Crystal  Symmetry  Case  Method  Remark  Result  experiment
orthorhombic perovskite InYO3  -  ε_biax = +3% in the (001) plane, all other strains zero  r²SCAN  without LO-TO splitting  highest zone-center phonon frequency 580 cm⁻¹  unstrained InYO3 (P63cm): highest zone-centre phonon = 611 cm⁻¹ (powder, 295 K, Raman)
SnZnAuRu  #216  -  HSE06  -  density of states within about 0.2 eV of the Fermi level 0.613 states/eV per atom; mean Fermi velocity 5.531 10⁵ m/s  -
AlAgMg2Ba  #107  -  PET-OMat-S (machine-learned potential)  -  formation energy -0.16 eV per atom  -
AuAgNi8  #10  -  HSE06  doubtful: the cell isn't fully relaxed  density of states within about 0.2 eV of the Fermi level 0.246 states/eV per atom; spin polarisation near the Fermi level -18.83 %; largest spin moment on one atom 1.163 μB  -
VK2Br3F  #71  same cell size and shape as K2VCl3F  r²SCAN  without LO-TO splitting  highest zone-center phonon frequency 419 cm⁻¹  -
CuNi4W  #216  -  HSE06  -  calculated band gap 0.00 eV  -
HfGeO4  #65  +2% equibiaxial strain in (001)  vdW-DF-cx  -  energy relative to the unstrained cell 10.05 meV/atom; mean in-plane stress, positive in tension 7.414 GPa  -
Pd3TeSe  R3  -  optB88-vdW  -  density of states within about 0.4 eV of the Fermi level 0.411 states/eV per atom  -
Sc2CuO  #160  +1.5% equibiaxial strain in (0001)  r²SCAN  -  lowest optical phonon at the zone centre (negative if imaginary) 146.1 cm⁻¹  -
Be2PAt  #122  -  PET-MAD-S 1.6+D3(BJ) (machine-learned potential)  -  shear modulus (Hill average) 34.78 GPa; Young's modulus (Hill average) 86.30 GPa; elastic constant C11 84.89 GPa; elastic constant C12 31.74 GPa; elastic constant C13 42.56 GPa; elastic constant C33 100.3 GPa  -
HfZrMoZn  P4mm  -  r²SCAN  -  resistivity from phonons at 300 K (in the basal plane) 27.70 μΩ cm; resistivity from phonons at 300 K (along c) 41.56 μΩ cm; electron-phonon coupling constant λ 0.619; electrons' mean free path at 300 K 3.635 nm  -
GaInAg2GeO6  #5  -  HSE06  -  formation energy -1.27 eV per atom  -
MnIr3Al2  P-3m1  -  HISS  -  volume 13.5 Å³ per atom  -
Pd6TeSe3  R3  -  TM  -  density of states within about 0.4 eV of the Fermi level 0.381 states/eV per atom; energy of mixing from Pd3Te2 and Pd3Se2 in the R32 structure 0.619 meV/atom  -
CsGaS2-mC16  C2/c  -  r²SCAN  without LO-TO splitting  highest zone-center phonon frequency 390 cm⁻¹  -
TaAgPtPd  I-4m2  -  optPBE-vdW  -  formation energy -0.23 eV per atom  -
VAl  Cmmm  -  PET-OMAD-S (machine-learned potential)  doubtful: it relaxed to a cell whose proportions differ from the given one's by over 8%; without LO-TO splitting  highest zone-center phonon frequency 342 cm⁻¹  -
Cd5PbSe6  #146  -  SevenNet-0 (machine-learned potential)  -  shear modulus (Hill average) 8.66 GPa; Young's modulus (Hill average) 24.18 GPa; elastic constant C11 49.57 GPa; elastic constant C12 32.71 GPa; elastic constant C13 32.60 GPa; elastic constant C33 54.52 GPa  -
AlGa3N3Sb  #156  -  r²SCAN  -  density 5.423 g/cm³; mean distance to the nearest neighbour 2.022 Å; lattice constant a 3.158 Å; lattice constant c 14.18 Å; mean distance from the Sb site to its 4 nearest neighbours 3.041 Å  -
Sb2S2Se  R3m  -  r2SCAN+D3(BJ)  -  lattice constant a 3.929 Å; lattice constant c 28.09 Å; density 5.128 g/cm³; mean distance to the nearest neighbour 2.749 Å  -
BaMgPt2Al  I-4m2  -  GGA-PBEsol  without LO-TO splitting  highest zone-center phonon frequency 294 cm⁻¹  -
Mo2HfTi2  #166  -  r2SCAN+SOC  -  density of states within about 0.2 eV of the Fermi level 1.080 states/eV per atom  -
Pt3Se4Te2  #156  uniaxial [11-20] strain of -0.8%  OFR2  -  density of states within about 0.2 eV of the Fermi level 0.304 states/eV per atom  -
Mo2TaTi2  #166  -  EAM (force field)  without LO-TO splitting  highest zone-center phonon frequency 279 cm⁻¹  -